Simulation summary

LaRh2Cu4 (I4/mmm) | DFT (PBEsol) | lowest optical phonon at the zone centre (negative if imaginary): 77.48 cm⁻¹ | resistivity from phonons at 300 K (in the basal plane): 41.36 μΩ cm | resistivity from phonons at 300 K (along c): 29.86 μΩ cm | electron-phonon coupling constant λ: 0.466 | electrons' mean free path at 300 K: 3.273 nm
BeHF (I212121), -3% biaxial strain in the (100) plane, other dimensions held | DFT (r2SCAN) | mean distance to the nearest neighbour: 1.469 Å | shortest distance from F to its first shell of neighbours: 1.542 Å | longest distance from F to its first shell of neighbours: 1.542 Å
HfTaWMo (Pmmm) | DFT (r2SCAN) | energy of formation: 0.0 eV per atom
Ti3WPd2 (Cmmm), at 4.5 GPa | HSE12s+SOC | volume: 15 Å³ per atom
ordered In0.75Ga0.25Te0.5Se0.5 (R3m) | r2SCAN+D3(BJ) | energy of formation: -0.5 eV per atom
Cu2Au2Ag (C2/c), +0.75% biaxial strain in the (001) plane | v2-sregTM | density of states within about 0.2 eV of the Fermi level: 0.279 states/eV per atom
Ba3BeN2O (P4/mmm) | MS1 | volume: 21 Å³ per atom
TiIrMgAl (F-43m) | DFT (r2SCAN) | volume: 15 Å³ per atom
Ti2NbCu3 (P-6m2) | MACE-MPA-0 (machine-learned potential) | volume: 15 Å³ per atom
Sn3NO4F3 (R3) | DFT (PBEsol) | lowest optical phonon at the zone centre (negative if imaginary): 46.10 cm⁻¹
BaCaCu2Zn2 (P-3m1) | r2SCAN+SOC | energy of formation: -0.1 eV per atom
Li3Sc3Ag3Al2Ga (Imm2) | SCAN0 | calculated band gap: 0.7 eV
4H-germanium, -1.6% uniaxial strain along [11-20] | PET-OMat-S (machine-learned potential) | volume: 24 Å³ per atom [lab value: unstrained Ge (Fd-3m): volume = 22.64 Å³/atom (298 K, diffraction)]
ordered LiTa0.5Nb0.5O3 (P1) | MACE-MPA-0 (machine-learned potential) | transverse speed of sound in a polycrystal: 2.607 km/s | elastic Debye temperature: 369.7 K
PtPbPO6 (P312) | DFT (PBEsol) | bulk modulus: 84 GPa
strontium metaniobate (C2/m) | RS-DDH | calculated smallest direct gap: 5.988 eV [lab value: SrNb2O6 (P21/c): band gap = 4.18 eV (powder, UV-vis diffuse reflectance absorption edge)]
CdPb2S3 (Immm) | optPBE-vdW (remark: doubtful) | mean electron mass: 0.20 electron masses
NiPSe (Pmn21) | MACE-MPA-0 (machine-learned potential) | bulk modulus: 105 GPa
HfZr3Sn2N2 (P3m1) | MACE-MPA-0 (machine-learned potential) | shear modulus (Hill average): 75.49 GPa | Young's modulus (Hill average): 196.3 GPa | elastic constant C11: 258.4 GPa | elastic constant C12: 116.8 GPa | elastic constant C13: 120.5 GPa | elastic constant C33: 242.2 GPa
Zr3Ti3CoSe2 (P-62m) | DFT (PBEsol) | density of states within about 0.2 eV of the Fermi level: 0.743 states/eV per atom | shear modulus (Hill average): 79.60 GPa | Young's modulus (Hill average): 201.9 GPa | elastic constant C11: 235.4 GPa | elastic constant C12: 90.50 GPa | elastic constant C13: 105.4 GPa
Sc4La3BiO12 (P1) | DFT (PBEsol) | energy of formation: -3.3 eV per atom
TiCoNiAl (F-43m) | DFT (LDA) | density of states within about 0.2 eV of the Fermi level: 0.931 states/eV per atom | mean Fermi velocity: 2.690 10⁵ m/s | largest spin moment on one atom: 0.000 μB
CoAuIn3 (P3m1), at 3 GPa | hybrid DFT (HSE06) | density of states within about 0.2 eV of the Fermi level: 0.255 states/eV per atom
AgGaSTe (I212121) | SevenNet-l3i5 (machine-learned potential) | energy of formation: -0.4 eV per atom
RbFeS2 (C2/c) | DFT (LDA) (remark: doubtful: it includes the strain energy of another functional's geometry) | energy of formation: -0.9 eV per atom
h-BN (P63/mmc), at 4 GPa | mBEEF | calculated band gap: 4.9 eV [lab value: BN (hexagonal, P63/mmc) at ambient pressure: band gap = 6.4 eV (approximate)]
BaCuZnGa (R3m) | DFT (r2SCAN) | energy of formation: -0.3 eV per atom
fergusonite LaNbO4 (C2/c), -2.4% biaxial strain in the (001) plane | DFT (r2SCAN) | volume: 14 Å³ per atom [lab value: unstrained LaNbO4 (C2/c): volume = 13.85 Å³/atom (diffraction)]
ZnLaLuSiO6 (R3) | DFT (r2SCAN) (remark: doubtful) | hole mass (harmonic mean over directions): 2.136 m_e
ordered MgHf0.5Ti0.5O3 (R3) | MACE-MPA-0 (machine-learned potential) | energy of formation: -3.2 eV per atom
Mn2CoSn (F-43m) | hybrid DFT (HSE06) | volume: 15 Å³ per atom
CuHg2GaSe2S2 (P1) | MVS | hole mass (harmonic mean over directions): 0.356 m_e